DFT results

Calculations on SbSeI (Pnma) with rev-vdW-DF2 yield a volume of 31.8 Å³/atom. Experiment gives it a volume of 31.15 Å³/atom (diffraction).
Calculations on monoclinic AgO with DD-r2SCANH with spin-orbit coupling yield a computed electronic band gap of 0.42 eV. Measurements on AgO (P21/c) find a band gap of 1.1 eV (upper end of a quoted experimental range).
With HSEsol, we obtain for MoBrCl3 (Immm, no. 71) a largest site-resolved magnetic moment of 0.80 μB and a μ_0M_s of 0.00 T.
With r²SCAN, we obtain for K2MoO4 (C2/m, no. 12) a formation enthalpy of -2.28 eV per atom. As measured, it has a formation enthalpy of -1498.7 kJ/mol, or -2.219 eV/atom (298 K).
Calculations on TlPbBiF6 (P-6, no. 174) with r²SCAN yield a computed direct band gap of 3.90 eV.
With r²SCAN, we obtain for Ba2HgH6 (Fm-3m) a theoretical density of 5.82 g/cm^3 and an atomization energy per atom of 2.33 eV per atom.
Calculations on CsGa27Ge25Te26 (P1, no. 1) (no spin) with r2SCAN+rVV10 yield a shear modulus of 11.9 GPa and a Young's modulus (Y) of 28.2 GPa.
With PBE, we obtain for Sc2Ir5Ga3 (R-3m, no. 166) (no spin) a formation enthalpy of -0.70 eV per atom.
Calculations on LiAlH4 (C2221, no. 20) with r²SCAN yield a shear modulus of 3.6 GPa and a Young's modulus (Y) of 9 GPa.
With r²SCAN, we obtain for NdRu2P2 (I4/mmm, no. 139) a density of states at the Fermi energy of 0.381 per eV per atom.
Calculations on LiTl2AlF6 (Fm-3m, no. 225) with HSE06 yield a computed direct band gap of 5.45 eV.
With HSE06, we obtain for ε-Fe2O3 a volume of 10.6 Å³/atom. Measurements on it find a volume of 10.56 Å³/atom (diffraction).
With r2SCAN+rVV10, we obtain for Cs2Cd3GeAs4 (C222) a shear modulus of 16 GPa and a Young's modulus (Y) of 41 GPa.
Calculations on Li4Fe3O7 (C2, no. 5) with r2SCAN+U yield a volume of 10.8 Å³/atom.
Calculations on Hg3AsS4Cl (P63mc) with r2SCAN+D4 yield a volume of 24.4 Å³/atom.
Calculations on ordered Mg0.5Cd0.5S (I-42d, no. 122) with PBEsol yield a formation enthalpy of -1.02 eV per atom.
Calculations on Gd6CoCl10 (P-1, no. 2) with r2SCAN+rVV10 yield a volume of 27.6 Å³/atom.
Calculations on LiGePS (Pca21, no. 29) with r²SCAN yield a theoretical density of 2.90 g/cm^3, an E_hull (compound itself excluded from the hull) of 18 meV atom⁻¹ and an atomization energy per atom of 3.62 eV per atom.
With an optimally tuned hybrid (PBE-based, with a spin-orbit correction), we obtain for CaZn2N2 (P-3m1, no. 164) a computed optimally tuned hybrid-functional separation between the lowest direct gap and the fundamental gap of 0.00 eV.
With r²SCAN, we obtain for LaOsO4 (Cmc21, no. 36) a theoretical density of 8.32 g/cm^3, an E_hull (compound itself excluded from the hull) of -2 meV atom⁻¹ and an atomization energy per atom of 6.20 eV per atom.
With HSE06, we obtain for K2NaOsO6 (Fmm2, no. 42) a largest site-resolved magnetic moment of 0.82 μB, a μ_0M_s of 0.00 T and a lowest energy among non-FM spin configurations, referenced to FM of 0.0 meV per magnetic atom.
Calculations on CaPdSb (P63/mmc, no. 194) with r²SCAN yield a K0 of 61 GPa.
With r²SCAN, we obtain for Ti3B2 (P4/mbm, no. 127) a formation enthalpy of -0.64 eV per atom.
With r2SCAN+rVV10, we obtain for Tl3AsI6 (Fm-3m, no. 225) a formation enthalpy of -0.39 eV per atom.